r2SCAN predicts that tetragonal NiMo2 (I4/mcm) (-0.8% biaxial strain in the (001) plane) has an average volume per atom of 13.9 Å3/atom.

PBEsol predicts that orthorhombic LiNa3O4 (Amm2) has an average volume per atom of 13.8 Å3/atom.

PBEsol gives orthorhombic CdCu2GeTe4 (Fmm2) an average volume per atom of 28.1 Å3/atom.

PET-OMAD-S+D3(BJ) (machine-learned potential) gives HfZrPt2AlBi (I-4) an average volume per atom of 20.3 Å3/atom.

HSE06+D3 gives trigonal SnHf2SSe5 (P3m1) (-2% biaxial strain in the (0001) plane) an average volume per atom of 24.7 Å3/atom.

Measurements on Li2BaSi (Pmmn) find a volume of 25.00 Å³/atom (diffraction). PBEsol gives hexagonal Li2BaSi (P6_3/mmc) an average volume per atom of 23.9 Å3/atom.

r2SCAN gives InGaAl4Bi2Sb4 (Cm) an average volume per atom of 31.2 Å3/atom.

PBEsol gives cubic Li7Rh (Fm-3m) an average volume per atom of 15.2 Å3/atom.

In the lab, InCuTe2 (I-42d) shows a volume of 29.33 Å³/atom (diffraction). r2SCAN predicts that tetragonal InCuTe2 (I-42d) has an average volume per atom of 30.3 Å3/atom.

PBEsol gives orthorhombic VNbAl2O8 (Pmma) (+1.2% biaxial strain in the (001) plane) an average volume per atom of 11.6 Å3/atom.

Measurements on unstrained Pu2O2S (P-3m1) find a volume of 18.13 Å³/atom (diffraction). HSE12s predicts that trigonal Pu2O2S (P-3m1) (+0.8% uniaxial strain along [0001]) has an average volume per atom of 18.4 Å3/atom.

PET-OMat-S (machine-learned potential) predicts that orthorhombic Sn8PdNi (C222) has an average volume per atom of 24.3 Å3/atom.

MACE-MPA-0 (machine-learned potential) gives Hf4N (Cmce) (at 5 GPa) an average volume per atom of 18.0 Å3/atom.

HSE06+D3 gives C2H6Zn (P21/c) (at 8 GPa) an average volume per atom of 6.9 Å3/atom.

PET-OMat-S (machine-learned potential) gives cubic Cu2KRbH4 (F-43m) an average volume per atom of 14.5 Å3/atom.

r2SCAN predicts that tetragonal Ni4Rh (I4/mmm) has an average volume per atom of 11.3 Å3/atom.

N12 gives tetragonal Pd4La2As3Sb (P-4m2) an average volume per atom of 19.7 Å3/atom.

PBEsol predicts that cubic SnTi2PbO6 (Fm-3m) (at 8 GPa) has an average volume per atom of 11.5 Å3/atom.

r²SCAN-L gives Fe2Pt (P-3m1) (at 20 GPa) an average volume per atom of 12.3 Å3/atom.

HSE06 gives monoclinic Sc6AsP2Sb3 (C2/m) (-1.5% biaxial strain in the (010) plane) an average volume per atom of 21.6 Å3/atom.

As measured, CsBrF6 (R-3) has a volume of 17.48 Å³/atom (diffraction). HSE06 gives CsBrF6 (R-3m) an average volume per atom of 19.9 Å3/atom.

PET-OMAD-S (machine-learned potential) predicts that CsTl2NbSe4 (I-42m) has an average volume per atom of 32.7 Å3/atom.

PBEsol gives rhombohedral Nb5Ti2 (R-3m) an average volume per atom of 17.2 Å3/atom.

r2SCAN gives orthorhombic Al2Ba2O5 (Immm) an average volume per atom of 22.5 Å3/atom.

r²SCAN+D3(BJ) predicts that monoclinic SnTi2Hf2S10 (C2/m) has an average volume per atom of 21.2 Å3/atom.

As measured, TiFeSn (F-43m) has a volume of 21.14 Å³/atom (diffraction). PBEsol gives TiFeSn (P63/mmc) an average volume per atom of 15.1 Å3/atom.

Experimentally, P (Cmce) has a volume of 19.03 Å³/atom (293 K, diffraction). vdW-DF3-opt2 predicts that P (Pa-3) has an average volume per atom of 30.8 Å3/atom.

Measurements on HgTe (F-43m) find a volume of 33.70 Å³/atom (diffraction). r2SCAN gives hexagonal HgTe (P6_3/mmc) (remark: doubtful: it relaxed to a cell whose proportions differ from the given one's by over 8%) an average volume per atom of 36.5 Å3/atom.

HSE06 predicts that monoclinic ZnHgMg2S4 (Cm) (+1.5% biaxial strain in the (010) plane) has an average volume per atom of 23.1 Å3/atom.

HSE06 gives rhombohedral Ni4Ca4Si3Ge (R3) (+4.5% biaxial strain in the (0001) plane) an average volume per atom of 20.2 Å3/atom.

PET-OMat-S (machine-learned potential) gives MgZn3O4 (Pm) (-1.5% uniaxial strain along [001]) an average volume per atom of 12.3 Å3/atom.

CHGNet 0.3.0 (machine-learned potential) predicts that HfNiAl (P-62m) (-1.2% uniaxial strain along [1-100]) (remark: doubtful: it relaxed to a cell whose proportions differ from the given one's by over 8%) has an average volume per atom of 15.6 Å3/atom.